| Compound | Symmetry | Case | Method | Remark | Highest-frequency Γ mode without LO–TO splitting [1/cm] | lab value |
|---|---|---|---|---|---|---|
| Cs2Li4MoO6 | P-3m1 | - | PBEsol | without LO-TO splitting | 739 | - |
| W2V2CN3 | Cmmm | - | PET-OMat-S (machine-learned potential) | without LO-TO splitting | 804 | - |
| scheelite-type NaO4I | I4_1/a | biaxially strained by +0.5% in the (001) plane | PBEsol | without LO-TO splitting | 811 | unstrained NaO4I (I41/a): highest zone-centre phonon = 847.3 cm⁻¹ (powder, 293 K, Raman) |
| orthorhombic FePbGe | Ima2 | - | MACE-MPA-0 (machine-learned potential) | without LO-TO splitting | 164 | - |
| Y2MnNi4Sb3 | P-4m2 | - | PBEsol | without LO-TO splitting | 278 | - |
| tetragonal CdAc2O4 | I4/mmm | - | SevenNet-0 (machine-learned potential) | without LO-TO splitting | 591 | - |
| FePt2Mn | Pmmm | - | rVV10 | not the ground state; without LO-TO splitting | 234 | - |
| tetragonal Mn4Fe | I4/m | - | MACE-MPA-0 (machine-learned potential) | doubtful: it relaxed to a cell whose proportions differ from the given one's by over 8%; without LO-TO splitting | 221 | - |
| rhombohedral LaNi2In | R-3m | - | SevenNet-l3i5 (machine-learned potential) | without LO-TO splitting | 200 | - |
| monoclinic Sc2GeO5 | C2/c | [010] axis strained uniaxially by -2% | r2SCAN | without LO-TO splitting | 862 | - |
| cubic Lu6Ga2N | Fm-3m | - | MACE-MPA-0 (machine-learned potential) | without LO-TO splitting | 389 | - |
| WPd6Ga | P4/mmm | - | MACE-MPA-0 (machine-learned potential) | without LO-TO splitting | 223 | - |
| triclinic C2F6Hg2O6S2 | P-1 | at 3 GPa | HSE06+D3(BJ) | without LO-TO splitting | 1309 | - |
| SrTeWO6 | P3 | - | PET-OMat-S (machine-learned potential) | without LO-TO splitting | 813 | - |
| tetragonal Fe5Co4Ni | P4/m | - | MACE-MPA-0 (machine-learned potential) | without LO-TO splitting | 254 | - |
| TaMn2AlB4 | Pmmm | - | PBEsol | without LO-TO splitting | 902 | - |
| trigonal In6GaAlN8 | P3m1 | - | GFN1-xTB (tight binding) | without LO-TO splitting | 490 | - |
| rhombohedral TiRu4NiAl2 | R-3m | - | SevenNet-l3i5 (machine-learned potential) | without LO-TO splitting | 304 | - |
| tetragonal Sr2BiI | P4/mmm | - | PET-OMat-S (machine-learned potential) | without LO-TO splitting | 118 | - |
| trigonal Sc2Hf3N4 | P-3m1 | - | PET-OMat-S (machine-learned potential) | without LO-TO splitting | 548 | - |
| tetragonal FePdAl2 | P4/mmm | in the FeNiAl2 lattice | PBEsol | without LO-TO splitting | 500 | - |
| orthorhombic MnZnF4 | Pnc2 | - | PBEsol | not the ground state; without LO-TO splitting | 474 | - |
| orthorhombic Hf2TiGe | Cmcm | - | PBEsol | without LO-TO splitting | 236 | - |
| Mg3CdWO6 | R3m | - | PET-OMat-S (machine-learned potential) | without LO-TO splitting | 627 | - |